Crystal	Symmetry	System	Theory	Remark	Result	experiment
HgZn3Se4	P3m1, #156	-	PBE+D3	-	E_form -0.6 eV per atom	-
PbSnS2	-	2D slab	GGA-PBE	-	harmonic mean of the directional hole effective masses 0.374 m0	-
scrutinyite-type tin dioxide	-	-2.25% [100] uniaxial strain, lateral dimensions fixed	r²SCAN	-	ε_s 11	unstrained SnO2 (cassiterite, P42/mnm): static permittivity = 14 (natural mineral grains)
FeIr	R-3m, #166	biaxial ε_∥ = -3%, (0001) plane	GGA-PBEsol	-	strain component in the direction normal to (0001) 1.304 %	-
zinc-blende cadmium selenide	F-43m, #216	+0.5% [110] uniaxial strain	GGA-PBE	-	average volume per atom 30 A^3/atom	unstrained CdSe (P63mc): volume = 28.05 Å³/atom (diffraction)
WMoN2	Imm2, #44	+1% [010] uniaxial strain, lateral dimensions fixed	GGA-PBEsol	-	nearest-neighbor distance averaged over all atoms 2.172 Å; shortest bond length from N to its first coordination sphere 2.168 Å; maximum first-shell bond length around nitrogen 2.188 Å	-
LaYRu4Sb4	C2/m	-0.75% uniaxial strain along [001]	MACE-MPA-0 (machine-learned potential)	-	average volume per atom 21 A^3/atom	-
K2CdZnAs2	P-6m2	-	GGA-PBEsol	-	softest optical mode frequency at q = 0 (negative if unstable) 42.60 cm⁻¹	-
Cd2Zn6S7Se	Cm, #8	-	GGA-PBEsol	-	harmonic mean of the directional hole effective masses 0.432 m0	-
MgSiSb2	R-3m	-	revPBE	-	calculated bandgap energy 0.0 eV	-
GeSiO4	I4_1/a, #88	with the lattice vectors of ZrSiO4	PBE0@PBE	-	calculated minimum direct band gap 2.908 eV	-
CdHg2Zn3O6	Cm, #8	biaxial ε_∥ = +3%, (100) plane	PET-OMat-S (machine-learned potential)	-	average volume per atom 15 A^3/atom	-
PbSeO3	-	sheet	HSE06@PBE	-	calculated minimum direct band gap 2.476 eV	-
ScInN2	P4/mmm, #123	-1.5% [100] uniaxial strain	PET-MAD-S 1.6 (machine-learned potential)	without LO-TO splitting	ω_max(Γ) 509 cm⁻¹	-
Cd2HfTiO6	R3	+2% biaxial strain in the (0001) plane	PET-OMat-S (machine-learned potential)	-	ΔE vs. the undeformed cell 9.399 meV atom⁻¹; mean biaxial stress (tension positive) 6.023 GPa	-
In2PN	P-4m2, #115	-	r²SCAN	-	E_form -0.1 eV per atom	-
Li4SrSe2I2	P4/mmm, #123	-	GGA-PBEsol	-	E_form -1.4 eV per atom	-
CdZn5O6	R3, #146	with the lattice vectors of MgZn5O6	RPBE+D3	-	calculated minimum direct band gap 0.624 eV	-
FeI2 (iron(II) iodide)	-	2D slab, biaxially strained in plane by +1.2%	HSE03	-	calculated bandgap energy 0.0 eV	-
Mg2Zn3O5	Imm2, #44	-	revPBE+D3(BJ)	-	m_e* 0.30 m0	-
MgZnO2	R-3m, #166	-	GGA-PBEsol	doubtful: it includes the strain energy of another functional's geometry	energy relative to the Pmn21 phase -0.080 meV atom⁻¹	-
Cs2Zn3ZrF12	R-3m	+3.6% biaxial strain in the (0001) plane, other dimensions held	HSE	-	calculated bandgap energy 6.0 eV	-
KSbF6	P42/mcm	-	HSE06@PBE	-	calculated bandgap energy 7.5 eV	-
Ga6P5As	C222, #21	-	PET-OMat-S (machine-learned potential)	-	Debye temperature Θ_D from the average sound velocity 399.5 K	-